{"formula": "CdZn5O6", "sg": "Cm", "xc": "PBE", "hole effective mass (harmonic mean over directions) [m_0]": 0.310}
{"formula": "Cs2CdSe2O6", "sg": "No. 166", "xc": "MACE-MPA-0 (machine-learned potential)", "cell volume per atom [Å³ per atom]": 20, "measured": "volume 18.52 Å³/atom (298 K, diffraction)"}
{"formula": "Ag3Ni", "sg": "No. 221", "xc": "SevenNet-0 (machine-learned potential)", "Hill shear modulus [GPa]": 22.53, "Young's modulus (Voigt–Reuss–Hill average) [GPa]": 62.41, "C11 [GPa]": 109.5, "C12 [GPa]": 80.62, "C44 [GPa]": 30.33, "Poisson's ratio ν_H in the Hill approximation": 0.385}
{"formula": "Sr2RuSnO6", "sg": "I4/m", "xc": "PBE", "formation energy per atom [eV atom⁻¹]": -1.9}
{"formula": "L10 NiFe", "xc": "CHGNet 0.3.0 (machine-learned potential)", "remark": "without LO-TO splitting", "highest optical phonon frequency at Γ [cm^-1]": 155}
{"formula": "In4TeSeS2", "sg": "No. 156", "xc": "rSCAN", "remark": "doubtful: it includes the strain energy of another functional's geometry", "formation energy per atom [eV atom⁻¹]": -0.6}
{"formula": "Ag5CuSn2", "sg": "Pm", "case": "+0.8% biaxial strain in the (001) plane", "xc": "r2SCAN", "longest Ag–neighbour distance in the first coordination sphere [Å]": 3.064, "strain perpendicular to the (001) plane [%]": -1.086}
{"formula": "Ti4Al2CN", "sg": "No. 164", "case": "(0001) in-plane biaxial strain of -1.5%", "xc": "SevenNet-0 (machine-learned potential)", "strain energy [meV per atom]": 4.686, "mean in-plane stress σ_∥ (positive = tensile) [GPa]": -3.726}